DFT results

trigonal Ga2AlSb3 (P3m1) by PBEsol => density 5.103 g/cm³, average distance from each atom to its closest neighbor 2.651 Å, length of lattice vector a 4.338 Å, c 10.62 Å, average nearest-neighbor distance at the 4-coordinate Sb site 2.656 Å
trigonal RuCoNiSi6 (P3m1), strained +2.25% in shear between [0001] and [1-100] by PBEsol => average distance from each atom to its closest neighbor 2.310 Å, shortest Co nearest-neighbour distance 2.259 Å, distance from Co to its farthest first-shell neighbor 2.346 Å
monoclinic Ga5YN6 (Cm) by PET-OMat-S (machine-learned potential) => bulk modulus B0 147 GPa
orthorhombic TiNiGe (Pnma) by PBE => E_f -0.7 eV per atom
orthorhombic Pb3ZrTi2O9 (Pmm2), (001)-plane biaxial strain: +1% by PET-MAD-S 1.6 (machine-learned potential) => strain energy per atom 1.612 meV atom⁻¹, mean in-plane stress (negative in compression) 1.960 GPa
trigonal InAlAsSb (P3m1) by LDA => frequency of the lowest Γ-point optical mode (negative values denote imaginary frequencies) 41.83 cm⁻¹
trigonal TiMoN2 (P-3m1) by r2SCAN (remark: doubtful: it includes the strain energy of another functional's geometry) => E_f -1.1 eV per atom
monoclinic HfSn2SiO8 (C2/m) by HSE06@PBE => calculated Eg 3.9 eV
tetragonal MnFe (P4/nmm) by LDA => magnetic moment 1.4 Bohr magnetons per atom
hexagonal TiReS2Se2 (P-6m2) by r2SCAN => magnetic moment 0.2 Bohr magnetons per atom
orthorhombic ScBa2Cu3O7 (Pmmm) by SevenNet-0 (machine-learned potential) => cell volume per atom 13 Å^3/atom
orthorhombic Li2AgSb (Cmcm) by MACE-MPA-0 (machine-learned potential) => cell volume per atom 21 Å^3/atom; vs lab value: Li2AgSb (F-43m): volume = 17.83 Å³/atom (diffraction)
monoclinic Hg3S2Te (C2), C2 ordering, 13% unlike pairs by MACE-MPA-0+D3(BJ) (machine-learned potential) => E_f -0.2 eV per atom
monoclinic Al2SiO5 (C2/c) by r²SCAN+D3(BJ) (remark: doubtful: it includes the strain energy of another functional's geometry) => energy per atom referenced to the Pnma structure 58.36 meV atom⁻¹
orthorhombic Li5PS4Cl2 (Amm2) by PBE => me* 1.26 m₀
monoclinic HfNb2TiO8 (Pm), uniaxial [100] strain of +1.2% by SevenNet-0 (machine-learned potential) => strain energy per atom 0.574 meV atom⁻¹, uniaxial normal stress (compression negative) 1.321 GPa